Calculations on the (110) surface plane of Ru₂HfSc (space group P4/mmm, #123) (slab thickness = 6.8 Å) with GGA-PBE yield a workfunction of 4.35 eV. Calculations on BiSb3Se2Te4 (space group Pm) with PET-OMAD-S+D3(BJ) (machine-learned potential) (remark: without LO-TO splitting) yield a highest optical phonon frequency at Γ of 172 cm⁻¹. With GGA-PBEsol, we obtain for substitutional Bi on the Zr site in zirconium dioxide (space group P4₂/nmc, #137) (substituted fraction x = 1/8) a total spin moment per cell of 1 μ_B and a maximum spin magnetic moment on a single atom of 0.118 μ_B. Calculations on In6Al (space group C2/m) with PET-MAD-S 1.6 (machine-learned potential) (remark: without LO-TO splitting) yield a highest optical phonon frequency at Γ of 201 cm⁻¹. Calculations on substitutional B on the N site (next to 2 Sc and 4 Zr) in ScZr₃N₄ (space group Pm3̄m, #221) (substituted fraction x = 1/16) with GGA-PBE yield a lattice parameter a of 4.595 angstrom, an average distance from the dopant site to its 6 nearest neighbors of 2.305 angstrom and a volume change per atom of 1.305 %. With WC, we obtain for a 2D sheet of BiSbSeTe₂ an E_vac − E_CBM of 4.59 eV. Calculations on the (010) surface plane of ordered NbAs₀.₅P₀.₅ (space group Pc, #7) (slab thickness = 9.6 Å) with GGA-PBE yield a workfunction of 3.97 eV. With rVV10, we obtain for substitutional As on the P site in molybdenum phosphide (space group P3m1, #156) (substituted fraction x = 1/18) a density of states within about 0.4 eV of the Fermi energy of 0.392 states/eV per atom. With PET-MAD-S 1.6 (machine-learned potential), we obtain for ordered Sc₀.₇₅In₀.₂₅N (space group Pm3̄m, #221) a Voigt–Reuss–Hill shear modulus of 144.0 GPa, a Hill-averaged Young's modulus of 347.4 GPa, a ΔH_mix relative to InN (Fm3̄m) and ScN (Fm3̄m) of 31.32 meV per atom, a ν (Hill average) of 0.206, a speed of sound (longitudinal, polycrystalline) of 8.453 km/s and a speed of sound (shear waves, polycrystal) of 5.144 km/s. Calculations on the (010) surface plane of titanium aluminide (space group C2/m, #12) (slab thickness = 13.2 Å) with GGA-PBEsol yield a workfunction of 3.51 eV. With GGA-PBEsol, we obtain for theta-aluminum oxide a lattice parameter a of 11.85 angstrom, a unit-cell parameter b of 2.930 angstrom, a lattice parameter c of 5.656 angstrom, a mass per unit volume of 3.554 g cm⁻³, a mean NN distance of 1.799 angstrom and a cell angle beta (conventional cell) of 104.1 degrees. In experiments on it, a = 11.86, c = 5.63 Å (powder, X-ray diffraction, on the paper's own axes) and the density is 3.56 g/cm³ (θ, monoclinic). With GGA-PBEsol, we obtain for WHfC (space group P3m1, #156) a lowest Γ-point phonon frequency excluding acoustic modes (imaginary reported as negative) of 118.6 cm⁻¹. With WC, we obtain for the (111) surface plane of fcc nickel (slab thickness = 10.0 Å) (remark: doubtful: it includes the strain energy of another functional's geometry) a surface energy σ of 2.29 J/m^2. In the lab, Ni (Fm-3m) shows a mean surface energy of 2.28 J/m² (solid-vapor surface). With GFN1-xTB (tight binding), we obtain for As substituting for Ge (next to 4 Ge) in Ge5Si3 (space group Pmm2) (1 in 20) a computed widest band gap in the vicinity of the Fermi level of 0.365 eV and a computed highest occupied to lowest unoccupied eigenvalue gap of 0.000 eV. With HSE, we obtain for a neutral Al vacancy in Ca4Al6O12S (space group I-43m) (46-atom cell) a computed widest band gap in the vicinity of the Fermi level of 3.247 eV, a computed highest occupied to lowest unoccupied eigenvalue gap of 0.898 eV, a total spin moment per cell of 3 μ_B and a maximum spin magnetic moment on a single atom of 0.576 μ_B. With LDA, we obtain for the (112̄0) surface plane of rhombohedral aluminum carbide (slab thickness = 8.4 Å) a computed direct band gap of 1.145 eV.